Simulation summary

## Ag (Fm-3m, no. 225)
LDA+SOC results
N(E) within ~0.2 eV of EF: 0.272 states/eV per atom
⟨vF⟩: 14.07 10⁵ m/s

## HgIn2As2Br2 (C2), +2.25% shear strain between [001] and [010]
DFT-PBE results
strain energy: 0.430 meV per atom
shear stress τ: 0.176 GPa

## InGa2As3 (P3m1)
DFT-PBEsol results
B0: 63 GPa

## MgHgSeTe (Pmm2)
PET-OMat-S (machine-learned potential) results
GH: 13.68 GPa
Hill Young's modulus EH: 36.64 GPa
Hill-averaged Poisson ratio: 0.339
longitudinal wave velocity of the polycrystalline aggregate: 3.173 km/s
transverse elastic wave velocity in the polycrystal: 1.566 km/s
θD from elastic constants: 164.7 K

## 1T-PtS2 (P-3m1), -3.6% biaxial strain in the (0001) plane
rev-vdW-DF2 results
remark: without LO-TO splitting
highest Γ-point phonon frequency: 340 cm⁻¹
expt.: PtS2 (P-3m1): highest zone-centre phonon 343 cm⁻¹ (film, Raman)

## CuSn4 (I4/mmm, no. 139), in the CuIn4 lattice
DFT-PBE results
average nearest-neighbour interatomic distance: 3.048 Å
average first-shell bond length around the Sn site: 3.240 Å

## In3P2As (I-4m2, no. 119), -0.8% (100) biaxial strain
PET-OMat-S (machine-learned potential) results
atomic volume: 27.2 A^3/atom

## Ga3Sc2AlPN5 (P3, no. 143)
DFT (LDA) results
calculated smallest direct gap: 2.234 eV

## HgZnO2 (P3m1, no. 156)
MACE-MPA-0 (machine-learned potential) results
ΔHf: -0.89 eV atom⁻¹

## In3GaP4 (Cm, no. 8)
PW91 results
calculated bandgap energy: 0.59 eV
expt.: In0.75Ga0.25P (P63mc): band gap 1.6 eV (nanostructure, 10 K, photoluminescence assigned to band-to-band emission)

## CuBiV2O7 (C2, no. 5)
PET-OMAD-S (machine-learned potential) results
GH: 25.73 GPa
Hill Young's modulus EH: 67.46 GPa

## Ga2TeSe (P-6m2, no. 187), -2% [1-100] uniaxial strain
HSE06@PBE results
calculated bandgap energy: 0.86 eV
expt.: GaTe0.5Se0.5 (alloy, monoclinic, C2/m): band gap 1.8 eV (nanostructure, photoluminescence)